* Pt1 Te1 (space group #166): PBE+D3(BJ) volume 22.2 Å3/atom [lab value: volume 22.65 Å³/atom (diffraction)]
* As1 Te1 (space group #225), +0.5% biaxial strain in the (111) plane: DFT-r2SCAN (remark: doubtful) average DOS within approximately ±0.2 eV of the Fermi level 0.495 states/eV per atom, average Fermi velocity 15.32 10⁵ m/s
* Co2 Ir1 Si4 Ti1 (space group #6), at 4 GPa: PET-OMAD-S (machine-learned potential) volume 12.0 Å3/atom
* Sr2HfZrO6 (space group Amm2): DFT-r2SCAN (remark: doubtful) direction-averaged hole mass mh (harmonic mean) 1.354 m_e
* Al1 Ca1 La1 O6 Ti1 (space group #216): DFT-PBEsol ε(0) 91.5
* Hg1 Na4 P2 (space group #166): WC formation energy -0.38 eV per atom
* C4 Ge3 Sn1 (space group #156): DFT-PBEsol average DOS within approximately ±0.2 eV of the Fermi level 0.227 states/eV per atom
* zinc-blende hafnium nitride: DFT-PBE volume 14.6 Å3/atom [lab value: HfN (Fm-3m): volume 11.53 Å³/atom (diffraction)]
* SrAl2PbO6 (space group P4/mmm): DFT-r2SCAN formation energy -2.47 eV per atom
* Mg1 O2 Zn1 (space group #12), on the lattice of MgMnO2: DFT-PBEsol effective mass of electrons 0.25 m_e
* Ge2 N4 Si1 (space group #11), +1.5% biaxial strain in the (001) plane, other dimensions held: DFT-r2SCAN (remark: doubtful) E_strained − E_unstrained 7.670 meV/atom
* α-lithium aluminate (space group #166): DFT (LDA) ε(0) 10.8
* Cd1 Mg1 (space group #187), on the lattice of CdZn: DFT (LDA) C13 75.25 GPa, C33 110.4 GPa, C44 28.91 GPa, Poisson's ratio (Hill) 0.338, longitudinal sound speed in the polycrystalline material 4.973 km s⁻¹, polycrystalline transverse sound velocity 2.458 km s⁻¹
* wurtzite aluminum antimonide (space group #186), +4.5% shear strain between [1-100] and [0001]: B3LYP calculated band gap 2.13 eV [lab value: unstrained AlSb (phase not stated): band gap 1.6 eV (indirect, approximate absorption edge, optical absorption)]
* InGa4As5 (space group I-4m2): GFN1-xTB (tight binding) volume 24.2 Å3/atom
* NaFe4V3O12 (space group P-1): PBE+U largest local spin magnetic moment μ_spin 4.290 μB
* Al1 As4 B1 Ga2 (space group #156), -3% uniaxial strain along [1-100]: r²SCAN+D3(BJ) E_strained − E_unstrained 7.875 meV/atom, uniaxial stress (+ tensile, − compressive) -4.170 GPa
* C1 In2 S1 (space group #156): PBEsol+D3(BJ) volume 20.0 Å3/atom
* In1 Se2 Tl1 (space group #140), -0.75% biaxial strain in the (001) plane: DFT (LDA) average DOS within approximately ±0.2 eV of the Fermi level 0.307 states/eV per atom, E_strained − E_unstrained 0.442 meV/atom, average in-plane stress (tensile positive) -0.286 GPa
* PdSi (space group Pmmn), on the lattice of NiSi: DFT-PBE mean nearest-neighbor separation 2.308 Å, mean bond length between the Pd site and its 10 nearest neighbours 2.510 Å
* Sr2HfGeO6 (space group Fm-3m): revPBE (remark: without LO-TO splitting) ω_max(Γ) 787 1/cm
* zirconium oxysulfide (ZrOS) (space group #216): DFT-PBEsol direction-averaged hole mass mh (harmonic mean) 0.569 m_e
* Ge2 N2 O1 (space group #36), +2% biaxial strain in the (100) plane, other dimensions held: DFT-PBE (remark: doubtful) direction-averaged hole mass mh (harmonic mean) 3.374 m_e, E_strained − E_unstrained 7.184 meV/atom
* Au1 Cu1 Sn8 (space group #21), +1% uniaxial strain along [100]: DFT-PBEsol E_strained − E_unstrained 0.445 meV/atom, uniaxial stress (+ tensile, − compressive) 0.624 GPa